With PW91, we obtain for Mn3Sn (P63/mmc) a N(E) within ~0.2 eV of EF of 0.836 states/eV per atom, a spin polarisation of the electronic states near the Fermi level of 0.90 % and a largest atomic spin magnetic moment of 1.714 μB. When Mn3Sn (P63/mmc) is measured, the ordered moment is 3 μB (for Mn, by neutron diffraction). Calculations on Cs2HgO2(110) surface (I4/mmm) (12.8 Å thick film) with LDA (remark: doubtful: it includes the strain energy of another functional's geometry) yield a surface energy of 0.22 J/m². Calculations on a neutral Sn vacancy defect (2-fold site) in C2GeSn3 (I-4m2) (30-atom cell, chemical potentials of the pure elements) with PET-MAD-S 1.6 (machine-learned potential) yield a formation energy E_f of 1.20 eV. Calculations on a 2D form of γ-GaSe (R3m) (number of layers: 3) with PBE+D3(BJ) yield a cleavage energy of 0.31 J/m². Calculations on Li4H3O3Br (P21/m) with r2SCAN+D3(BJ) yield a harmonic average of the effective mass of holes over crystal directions of 2.905 m₀. With PBE+D3(BJ), we obtain for a sheet of Hf2ZrSe6 (P-31m) (4 layers) an average distance from each atom to its closest neighbor of 2.672 angstrom, a thickness between the outermost atoms of 21.40 angstrom and a mean interlayer distance of 6.072 angstrom. With r²SCAN, we obtain for MoW(001) surface (Imma) (4.5 Å thick film) (remark: doubtful) a N(E) within ~0.2 eV of EF of 0.795 states/eV per atom. With HSE06@PBE, we obtain for the (001) surface of MgC2 (I4/mmm) (11.2 Å film) an electron affinity (EA) of 4.11 eV. Calculations on a 2D form of Bi2GeSe4 (R3m) (1-layer-thick film) with PET-OMat-S (machine-learned potential) (remark: doubtful: it includes the strain energy of another functional's geometry) yield a formation energy per atom of -0.30 eV/atom. Calculations on S-site P in a sheet of SSeW (1 out of 12) with PBEsol (remark: doubtful) yield an E_vac − EF of 5.51 eV. Calculations on O5Ta2(010) surface (Cmmm) (19.7 Å thick film) with optB88-vdW yield an E_vac − E_VBM of 5.69 eV. Calculations on Cl-site Se (site 2 of 4) in Cl8I3Sb (P-1) (1 out of 24) with r2SCAN+D3(BJ) yield a substitutional energy of 1.40 eV. Calculations on a sheet of 2H-WTe2 (P63/mmc) (4 layers) with LDA yield an E_vac − E_VBM of 4.71 eV. With r²SCAN, we obtain for zinc-blende ClCu(110) surface (7.5 Å thick film) an E_vac − E_VBM of 5.41 eV. Calculations on the (0001) surface of hexagonal WSi2 (P6422) (11.1 Å film) with PBEsol yield an E_vac − EF of 4.41 eV. In the lab, WSi2 (I4/mmm) shows a work function of 4.62 eV. Calculations on AlN3ScY (P3m1) with PBE (remark: doubtful: it includes the strain energy of another functional's geometry) yield a formation energy per atom of -1.66 eV/atom. With PBE, we obtain for AlGaS3(001) surface (C2/m) (20.6 Å thick film) an electron affinity (EA) of 5.16 eV. Calculations on Mg-site Li in cadmium dolomite (C2CdMgO6) (1 out of 4) with PBE yield a total spin moment per cell of 1 μB and a largest atomic spin magnetic moment of 0.039 μB. Calculations on a (001) slab of HNi (~7 Å thick, outermost Ni replaced by Co) with PBE yield a N(E) within ~0.2 eV of EF of 0.863 states/eV per atom, a spin polarisation of the electronic states near the Fermi level of -66.04 % and a largest atomic spin magnetic moment of 1.389 μB. Calculations on Cd2HgSeTe2 (Imm2) with Stillinger-Weber (force field) yield a Hill shear modulus of 19.95 GPa and a modulus of elasticity (Hill average) of 52.21 GPa. Calculations on a (11-20) slab of Al2CTe (thickness ≈ 7 Å, indices referred to the ordered cell) with PBE yield a unit-cell edge length a of 6.345 angstrom, a b lattice parameter of 7.062 angstrom, an average distance from each atom to its closest neighbor of 2.101 angstrom and a thickness between the outermost atoms of 6.630 angstrom. With PBEsol, we obtain for defect chalcopyrite In2Te4Zn a formation energy per atom of -0.32 eV/atom. With PBEsol, we obtain for CoNiAsP (Pmm2) a density of 7.277 g/cm^3, an average distance from each atom to its closest neighbor of 2.318 angstrom, a unit-cell edge length a of 3.469 angstrom, a b lattice parameter of 4.916 angstrom, a unit-cell parameter c of 5.984 angstrom and a mean nearest-neighbour (NN) distance of arsenic for a coordination number of 6 of 2.371 angstrom. Calculations on a sheet of CdCl2 (R-3m) (1 layer) with CHGNet 0.3.0+D3(BJ) (machine-learned potential) yield a cleavage energy of 0.16 J/m².